Computed values

We ran revPBE+D3 on A15 Nb3Ge in Pm-3n and found that its longitudinal sound velocity is 5.78 km/s, its transverse sound velocity is 2.96 km/s and its Debye temperature is 390 K. Measurements on Nb3Ge (Pm-3n) find a longitudinal speed of sound of 5.78 km/s (300 K), a transverse speed of sound of 2.9 km/s (300 K) and a Debye temperature of 302 K (calorimetric, low-temperature specific heat).

When tephroite (Mn₂SiO₄) is calculated with RPBE, the longitudinal sound velocity is 4.81 km/s, the transverse sound velocity is 2.77 km/s and the Debye temperature is 383 K. As measured, it has a longitudinal speed of sound of 6.988 km/s (olivine, single crystal, 298 K, Hill average of single-crystal constants, resonance), a transverse speed of sound of 3.636 km/s (olivine, single crystal, 298 K, Hill average of single-crystal constants, resonance) and a Debye temperature of 535 K (300 K, from elastic constants, derived from measured elastic moduli at T).

When Rh₂GdSi₂ in I4/mmm is calculated with r2SCAN+rVV10, the longitudinal sound velocity is 5.96 km/s, the transverse sound velocity is 3.46 km/s and the Debye temperature is 450 K.

When half-Heusler FeNbSb is calculated with vdW-DF3-opt2, the longitudinal sound velocity is 5.73 km/s, the transverse sound velocity is 3.08 km/s and the Debye temperature is 394 K. In the lab, it shows a Debye temperature of 375 K (polycrystal, calorimetric, C/T vs T² fit below 11 K).

We ran PBEsol on KAl₃S₂O₁₄H₆ in R-3m and found that its longitudinal sound velocity is 6.77 km/s, its transverse sound velocity is 4.23 km/s and its Debye temperature is 647 K.

We ran BEEF-vdW on hcp Zn in P63/mmc and found that its longitudinal sound velocity is 3.72 km/s, its transverse sound velocity is 2.19 km/s and its Debye temperature is 269 K. When it is measured, the longitudinal speed of sound is 4210 m/s (rolled), the transverse speed of sound is 2.41 km/s (293 K, isotropic solid) and the Debye temperature is 308 K (calorimetric, from low-temperature specific heat).

When Mn₂BaSb₂ in I4/mmm is calculated with PBE+U, the longitudinal sound velocity is 3.27 km/s, the transverse sound velocity is 1.75 km/s and the Debye temperature is 185 K. As measured, it has a Debye temperature of 202 K (tetragonal ThCr2Si2-type, calorimetric, heat capacity).

We ran LAK on auricupride (AuCu₃) and found that its longitudinal sound velocity is 4.06 km/s, its transverse sound velocity is 1.92 km/s and its Debye temperature is 264 K. Experimentally, it has a Debye temperature of 285 K (ordered L1_2, calorimetric).

When yttrium gallium garnet (Ga₅Y₃O₁₂) is calculated with MS2, the longitudinal sound velocity is 7.02 km/s, the transverse sound velocity is 3.84 km/s and the Debye temperature is 562 K. When it is measured, the Debye temperature is 585 K (garnet, from elastic constants).

We ran RPBE on thiospinel Rh₂CuS₄ and found that its longitudinal sound velocity is 5.12 km/s, its transverse sound velocity is 2.46 km/s and its Debye temperature is 316 K.

When orthopyroxene MnGeO₃ is calculated with r2SCAN+D3 (remark: D3 may have made this false), the longitudinal sound velocity is 5.89 km/s, the transverse sound velocity is 3.05 km/s and the Debye temperature is 442 K. Experimentally, MnGeO3 (Pbca) has a Debye temperature of 230 K (orthopyroxene (enstatite type), calorimetric, from heat capacity between 15.6 and 29 K). Experimentally, MnGeO3 (ilmenite structure, R-3) has a longitudinal speed of sound of 6.96 km/s (polycrystal) and a transverse speed of sound of 3.61 km/s (polycrystal).

We ran OFR2 on 3C-SiC in F-43m and found that its longitudinal sound velocity is 12.1 km/s, its transverse sound velocity is 7.69 km/s and its Debye temperature is 1142 K. Experiment gives it a longitudinal speed of sound of 11.2 km/s (cubic) and a Debye temperature of 1200 K (3C, 300 K). Experiment gives SiC (phase not stated) a transverse speed of sound of 7640 m/s (ceramic, density 3.1 g/cm3, acoustic microscopy pulse echo).

When Ni3Sn-type Mg₀.₇₅Cd₀.₂₅ is calculated with BEEF-vdW, the longitudinal sound velocity is 4.37 km/s, the transverse sound velocity is 2.36 km/s and the Debye temperature is 278 K. As measured, Mg0.75Cd0.25 (P63/mmc) has a Debye temperature of 290 K.

We ran vdW-DF-cx on zinc blende GaAs and found that its longitudinal sound velocity is 4.85 km/s, its transverse sound velocity is 2.84 km/s and its Debye temperature is 328 K. When it is measured, the longitudinal speed of sound is 5.12 km/s, the transverse speed of sound is 3.35 km/s (single crystal, 300 K, piezoelectrically active shear mode) and the Debye temperature is 344 K (zincblende, 300 K).

We ran r2SCAN+D3 on rock salt RbF and found that its longitudinal sound velocity is 3.61 km/s, its transverse sound velocity is 1.92 km/s and its Debye temperature is 220 K. Experiment gives it a longitudinal speed of sound of 3.42 km/s (rock salt, polycrystal), a transverse speed of sound of 1.828 km/s (rock salt, 295 K, Hill average of single-crystal constants, ultrasonic pulse) and a Debye temperature of 215.1 K (rock salt, single crystal, 295 K, from elastic constants, Hill average of room-temperature elastic constants, ultrasonic pulse).

When ZrSiS in P4/nmm is calculated with BEEF-vdW, the longitudinal sound velocity is 6.99 km/s, the transverse sound velocity is 4.22 km/s and the Debye temperature is 533 K.